Computed values

compound, space group, method, atomic volume [A^3/atom], experiment
orthorhombic SrSnO3, Pnma, r2SCAN+D3(BJ)-ATM, 13.2, volume 13.07 Å³/atom (diffraction)